{"compound": "ZrN", "space_group": "#194", "system": "(10-10)-oriented surface, 10.9 Å thick", "method": "DFT (LDA)", "surface energy [J/m2]": 2.58}
{"compound": "Ir2P", "space_group": "#225", "system": "(111)-oriented surface, 12.9 Å thick", "method": "DFT-PBE", "mean distance to the nearest neighbour [Å]": 2.401, "distance between the film's outermost nuclei [Å]": 11.08, "shortest distance between two atoms [Å]": 2.387}
{"compound": "NbCrO4", "space_group": "#109", "system": "(110)-oriented surface, 9.4 Å thick", "method": "DFT-PBE", "mean distance to the nearest neighbour [Å]": 1.900, "distance between the film's outermost nuclei [Å]": 9.034, "shortest distance between two atoms [Å]": 1.847}
{"compound": "CrMo2WN4", "space_group": "#164", "system": "point defect In_Cr, 1 out of 4", "method": "DFT (LDA)", "density of states within about 0.4 eV of the Fermi level [states/eV per atom]": 0.462}
{"compound": "CoAuAs2", "space_group": "#164", "system": "(11-20)-oriented surface, 5.8 Å thick", "method": "DFT-r2SCAN", "work function [eV]": 5.04}
{"compound": "MoWNbC3", "space_group": "#38", "method": "PET-OMat-S (machine-learned potential)", "energy of formation [eV/atom]": -0.20}
{"compound": "Zn2SiO4", "space_group": "#122", "experiment": "a = 7.007, c = 6.464 Å (diffraction structure refinement)", "method": "DFT-PBEsol", "lattice constant a [Å]": 7.024, "lattice constant c [Å]": 6.428}
{"compound": "CdMgSSe", "space_group": "#156", "system": "point defect Cu_Mg, 1 out of 9", "method": "PBEsol+D3(BJ)", "net spin moment of the cell [μB]": 0.992, "largest spin moment on one atom [μB]": 0.309}
{"compound": "rutile HfO2", "system": "(001)-oriented surface, 8.0 Å thick", "method": "DFT-PBEsol", "surface energy [J/m2]": 2.19}
{"compound": "alpha-B", "system": "(0001)-oriented surface, 12.5 Å thick", "method": "DFT-r2SCAN", "surface energy [J/m2]": 3.74}
{"compound": "MgCdS2", "space_group": "R3m", "system": "(11-20) surface, 8.1 Å film", "method": "HSE06@PBE", "calculated smallest direct gap [eV]": 3.362}
{"compound": "BC2N", "space_group": "#17", "system": "(110)-oriented surface, 12.8 Å thick", "experiment": "bulk BC2N (phase not stated): band gap = 2.0 eV", "method": "HSE06@PBE", "remark": "doubtful: the step to a band edge, which was taken from another method's bands, may not hold here", "calculated band gap [eV]": 1.32}
{"compound": "TaNbW5Mo", "space_group": "R3m", "system": "neutral W-on-Ta antisite, 32-atom cell", "method": "DFT-r2SCAN", "density of states within about 0.4 eV of the Fermi level [states/eV per atom]": 0.396}
{"compound": "InGaPAs", "space_group": "R3m", "system": "(11-20) surface, 8.1 Å film", "method": "DFT-HSE06", "calculated smallest direct gap [eV]": 2.033}
{"compound": "AlGa2AsSb2", "space_group": "#4", "system": "point defect In_Ga (next to 4 Sb), 1 out of 8", "method": "rSCAN", "remark": "doubtful: it includes the strain energy of another functional's geometry", "substitution energy [eV]": 0.22}
{"compound": "B2 PtAl", "system": "(110)-oriented surface, 6.5 Å thick", "method": "DFT-PBE", "density of states within about 0.2 eV of the Fermi level [states/eV per atom]": 0.410}
{"compound": "Cu2NiPt", "space_group": "#8", "system": "(010)-oriented surface, 7.9 Å thick", "method": "DFT-PBEsol", "work function [eV]": 4.82}
{"compound": "CuP2", "space_group": "P21/c", "experiment": "volume = 16.14 Å³/atom (diffraction)", "method": "DFT-PBEsol", "volume [Å³/atom]": 15.6}
{"compound": "Pt3SnS2Se6", "system": "ultrathin sheet", "method": "TPSS", "remark": "doubtful", "ionization energy [eV]": 5.82}
{"compound": "Pt3Te2", "space_group": "I4/mmm", "system": "sheet, 2 layers", "method": "rev-vdW-DF2", "calculated band gap [eV]": 0.00}
{"compound": "ordered Hf0.5Ti0.5O2", "space_group": "#11", "system": "(010)-oriented surface, 3.6 Å thick", "method": "LDA+U", "remark": "doubtful: it includes the strain energy of another functional's geometry", "surface energy [J/m2]": 0.82}
{"compound": "B2 CoAl", "space_group": "Pm-3m", "method": "LDA (VWN)", "density of states within about 0.2 eV of the Fermi level [states/eV per atom]": 0.432, "mean Fermi velocity [10⁵ m/s]": 3.239}
{"compound": "CuIrGe2", "space_group": "#58", "system": "(010)-oriented surface, 13.1 Å thick", "method": "WC", "density of states within about 0.2 eV of the Fermi level [states/eV per atom]": 0.485}
{"compound": "ordered Cd0.5Zn0.5S", "space_group": "#160", "method": "PET-OMat-S (machine-learned potential)", "volume [Å³/atom]": 23.1}
{"compound": "Ga4In3Al5Te2Se10", "system": "ultrathin sheet", "method": "DFT-PBE", "remark": "doubtful", "electron affinity [eV]": 3.91}
{"compound": "monoclinic WP2", "method": "DFT-PBEsol", "shortest distance between two atoms [Å]": 2.187}
{"compound": "InAl3O6", "space_group": "R3", "method": "MACE-MPA-0+D3(BJ) (machine-learned potential)", "shear modulus (Hill average) [GPa]": 114.8, "Young's modulus (Hill average) [GPa]": 291.8, "elastic constant C11 [GPa]": 401.4, "elastic constant C12 [GPa]": 160.9, "elastic constant C13 [GPa]": 113.1, "elastic constant C33 [GPa]": 344.7}
{"compound": "PbSiC2", "space_group": "#186", "system": "(11-20)-oriented surface, 3.4 Å thick", "method": "DFT-PBE", "calculated band gap [eV]": 0.53}
{"compound": "Co2Sc", "space_group": "#227", "experiment": "a = 6.921 Å (C15 Cu2Mg type)", "method": "DFT-PBE", "lattice constant a [Å]": 6.890}
{"compound": "CdZn3Li4P4", "space_group": "#215", "method": "HSE06@PBE", "calculated band gap [eV]": 2.04}
{"compound": "Co2Fe3", "space_group": "#139", "system": "(001)-oriented surface, 14.1 Å thick", "method": "MEAM (force field)", "surface energy [J/m2]": 2.54}
{"compound": "ReMoS3Se", "space_group": "#6", "system": "ultrathin sheet, 2-layer", "method": "revPBE", "density of states within about 0.2 eV of the Fermi level [states/eV per atom]": 0.477}